DFT results

crystal & symmetry & functional & remark & result & lab value \\
\hline
TcCr2Se4 & C2/m, #12 & r2SCAN+rVV10 & the magnetic order is undecided & largest local moment 3.00 μB; magnetisation μ$_{0M}$ 0.44 T; magnitude of the spin polarization at the Fermi level 79 %; energy gain of the FM state over the most stable alternative spin configuration 1 meV per magnetic atom & - \\
Mn2FeReO6 & P21/c & DFT (r2SCAN) & - & largest local moment 4.07 μB; magnetisation μ$_{0M}$ 0.34 T; magnitude of the spin polarization at the Fermi level 100 %; energy gain of the FM state over the most stable alternative spin configuration -24 meV per magnetic atom & ordered moment 4.86 μB (for Fe, 1.5 K, neutron powder diffraction), saturation moment per atom 0.5 μB (magnetisation) \\
inverse spinel nickel aluminate & No. 74 & hybrid DFT (HSE06) & - & largest local moment 1.69 μB; magnetisation μ$_{0M}$ 0.00 T; energy gain of the FM state over the most stable alternative spin configuration -5 meV per magnetic atom & - \\
LiPuGa4 & P-6m2 & r2SCAN+rVV10 & the magnetic order is undecided & largest local moment 4.89 μB; magnetisation μ$_{0M}$ 0.54 T; magnitude of the spin polarization at the Fermi level 84 % & - \\